DFT results

At the PET-OMat-S (machine-learned potential) level, monoclinic ordered ZnTe0.5S0.25Se0.25 [C2, no. 5] (C2 atomic arrangement) shows a polycrystalline shear wave velocity of 2.198 km s⁻¹ and a Debye temperature derived from elastic moduli of 247.8 K. According to DFT (PBE), a 2D slab of ReSSe (in the unit cell of VSSe) has a calculated E_gap of 0.00 eV. According to HSE06 hybrid DFT, monoclinic ordered PbS0.5Se0.25Te0.25 [P2/m, no. 10] (-0.5% (001) biaxial strain) has a calculated E_gap of 0.50 eV. At the DFT (PBEsol) level, Sr2Pt2Cd [Immm] (+4.5% shear strain between [100] and [010]) shows a density of electronic states g(E) within roughly 0.2 eV on either side of the Fermi level of 0.443 states/eV per atom, an energy difference ΔE with respect to the unstrained lattice of 5.548 meV atom⁻¹ and a shear stress σs of 1.690 GPa. According to DFT-LDA, monoclinic Hf3Zr4N7 [C2/m, no. 12] (+2% (100) biaxial strain) has a density of electronic states g(E) within roughly 0.4 eV on either side of the Fermi level of 0.309 states/eV per atom, an energy difference ΔE with respect to the unstrained lattice of 14.10 meV atom⁻¹ and an average in-plane stress (tensile positive) of 9.752 GPa. According to PET-OMat-S+D3(BJ) (machine-learned potential), HfSSe [P2/m] (+2.25% biaxial strain in the (100) plane, other dimensions held) has an energy difference ΔE with respect to the unstrained lattice of 11.05 meV atom⁻¹ and an average in-plane stress (tensile positive) of 3.273 GPa. According to WC, Zn2Mn3O8 [C2/m] has a maximum site-projected spin moment of 2.728 μ_B. At the PET-OMat-S (machine-learned potential) level, trigonal RuNi2Si6 [P-3m1, no. 164] shows a mean atomic volume of 14.0 Å³ per atom. According to DFT (PBE), TaNbCo6 [P4/mmm] (+0.75% shear strain between [110] and [001]) (remark: doubtful: the differences between the cells may be largely numerical noise or rounding) has a density of electronic states g(E) within roughly 0.2 eV on either side of the Fermi level of 1.022 states/eV per atom. According to DFT-LDA, NiAs-type MnTe (+1.6% (0001) biaxial strain) has a density of electronic states g(E) within roughly 0.2 eV on either side of the Fermi level of 0.743 states/eV per atom, an average vF of 2.496 10⁵ m/s, a maximum site-projected spin moment of 2.720 μ_B, an energy difference ΔE with respect to the unstrained lattice of 2.315 meV atom⁻¹ and an average in-plane stress (tensile positive) of 1.393 GPa. In experiments on unstrained MnTe (P63/mmc), the ordered moment is 4.62 μB (single crystal, for Mn, 2 K, single-crystal neutron diffraction). At the PET-OMAD-S (machine-learned potential) level, monoclinic GeSi11 [C2, no. 5] (+2.25% shear, axes [100] and [010]) shows an energy difference ΔE with respect to the unstrained lattice of 2.034 meV atom⁻¹ and a shear stress σs of 1.404 GPa. At the rev-vdW-DF2 level, hexagonal SnSeTe [P6_3mc, no. 186] shows a density of electronic states g(E) within roughly 0.2 eV on either side of the Fermi level of 0.617 states/eV per atom.